triclinic PdS2Br6 [P-1], at 2 GPa by optB88-vdW (remark: doubtful) -> directional harmonic mean hole mass ⟨1/m_h*⟩⁻¹ 0.834 m_e
tetragonal SiGe7 [P-4m2] by PBEsol -> Voigt–Reuss–Hill shear modulus 50.43 GPa, VRH-averaged elastic modulus E 122.7 GPa, second-order elastic constant C11 146.5 GPa, second-order elastic constant C12 22.73 GPa, second-order elastic constant C13 47.22 GPa
In6S7 [P21/m], -1.6% uniaxial strain along [010] by PBEsol (remark: doubtful: the gap is so narrow that the bands may be crossed or inverted) -> calculated direct gap E_g,dir 0.089 eV [experiment: unstrained In6S7 (P21/m): band gap 0.64 eV (single crystal, electrical conductivity and Hall coefficient against temperature)]
rhombohedral Ru3NiGa4 [R-3m] by r²SCAN -> enthalpy of formation -0.4 eV per atom
tetragonal CuGa3As2Se2 [P-4m2] by r²SCAN -> bulk modulus 71 GPa
monoclinic TiSn2Pt2Se10 [C2/m], at 6 GPa by r2SCAN+D3(BJ) -> density of electronic states g(E) within roughly 0.4 eV on either side of the Fermi level 0.185 states/eV per atom
orthorhombic Ca5Sc3 [Cmmm] by PBEsol -> bulk modulus 26 GPa
TiCu6Al6 [Immm] by r²SCAN -> volume per atom 14 Å3/atom
monoclinic Zn4HgO5 [C2/m] by PBEsol -> calculated energy band gap 0.0 eV
monoclinic Co3Pt3Cu [Cm] by HSEsol -> calculated energy band gap 0.0 eV
orthorhombic Rh3Pt4 [Immm], +2.4% uniaxial strain along [001], other dimensions held by r²SCAN -> density of electronic states g(E) within roughly 0.2 eV on either side of the Fermi level 1.785 states/eV per atom, E_strain 9.801 meV per atom, axial stress under uniaxial loading (tensile positive) 8.395 GPa
CoPdSi4 [P4/mmm] by PET-OMat-S (machine-learned potential) (remark: without LO-TO splitting) -> highest-frequency Γ mode without LO–TO splitting 365 cm-1
YSc3AlN5 [Imm2] by r²SCAN -> directional harmonic mean hole mass ⟨1/m_h*⟩⁻¹ 0.390 m_e, median photon energy of the optical transitions 5.476 eV
orthorhombic NaZn2AlSe4 [Aem2] by PET-OMAD-S (machine-learned potential) -> volume per atom 24 Å3/atom
tetragonal SrCoCuGe2 [I-4m2], on the lattice of SrPdCuGe2 by PBEsol -> density of electronic states g(E) within roughly 0.2 eV on either side of the Fermi level 0.747 states/eV per atom, spin polarisation of the electronic states near the Fermi level -23.75 %, maximum spin magnetic moment on a single atom 0.716 μ_B
monoclinic BaSrPb2Se4 [P2/m] by LDA -> enthalpy of formation -1.3 eV per atom
rhombohedral CdHg3ZnTe5 [R3m] by HSE06 -> calculated energy band gap 0.4 eV
RuF2Cl2 [Cmmm], on the lattice of RuF2Br2 by rVV10 -> nearest-neighbor distance averaged over all atoms 2.106 Å, ⟨d⟩ from the Cl site to its 2 NNs 2.437 Å
rocksalt nickel oxide, +0.8% biaxial strain in the (001) plane by LDA (remark: not the ground state) -> density of electronic states g(E) within roughly 0.2 eV on either side of the Fermi level 0.903 states/eV per atom, average v_F 4.225 10⁵ m/s, maximum spin magnetic moment on a single atom 0.000 μ_B [experiment: unstrained NiO (Fm-3m): ordered moment 1.8 μB (for Ni, neutron diffraction)]
monoclinic Hf3S5Se [Cm] by r2SCAN+D3(BJ) -> enthalpy of formation -1.8 eV per atom
Ba2HfBiO6 [P-1], -0.8% biaxial strain in the (010) plane by MACE-MPA-0 (machine-learned potential) -> volume per atom 16 Å3/atom
trigonal ScHf3C2Te2 [P3m1] by MACE-MPA-0 (machine-learned potential) -> second-order elastic constant C44 95.19 GPa, polycrystalline Poisson's ratio ν (Hill average) 0.257, longitudinal acoustic velocity (polycrystalline average) 5.034 km s⁻¹, transverse wave speed c_T in a polycrystalline solid 2.880 km s⁻¹, elastic Debye temperature θ_D 366.6 K
VMnAl2 [P4/mmm], +3% biaxial strain in the (001) plane, other dimensions held by PBEsol+DMFT -> largest long-lived d-shell local moment in the paramagnetic state 2.509 μ_B, largest instantaneous d-shell moment m_inst 2.919 μ_B
rhombohedral EuNiCu2 [R3m] by PBEsol -> density of electronic states g(E) within roughly 0.2 eV on either side of the Fermi level 2.516 states/eV per atom, average v_F 0.970 10⁵ m/s, spin polarisation of the electronic states near the Fermi level 82.40 %, maximum spin magnetic moment on a single atom 6.507 μ_B
Sr2HgPAs [Cmc21] by PBEsol -> volume per atom 27 Å3/atom
hexagonal La6InSn2 [P-62m] by PET-OMat-S (machine-learned potential) -> enthalpy of formation -0.5 eV per atom
tetragonal Cd2MoWO8 [I-4] by AM05 -> calculated energy band gap 2.5 eV
rhombohedral GdOH [R-3m], on the lattice of AcOH by HSE06 -> magnetization M 2.3 μB/atom
monoclinic Sr5N2Se2 [C2/m], +3% biaxial strain in the (001) plane, other dimensions held by HSE06 -> calculated direct gap E_g,dir 1.625 eV, directional harmonic mean hole mass ⟨1/m_h*⟩⁻¹ 1.704 m_e, E_strain 17.27 meV per atom, ⟨σ_∥⟩ (tension positive) 3.312 GPa
monoclinic C6H20Cl2N2O10 [C2/c], at 6 GPa by PBE0-1/3 -> calculated direct gap E_g,dir 9.952 eV
orthorhombic Ba3GaAlSn2 [Imm2] by r2SCAN+D3(BJ)-ATM+SOC -> volume per atom 35 Å3/atom
tetragonal Sr2Ag2PtO2Se2 [I4/mmm] by PET-OMat-S (machine-learned potential) -> bulk modulus 70 GPa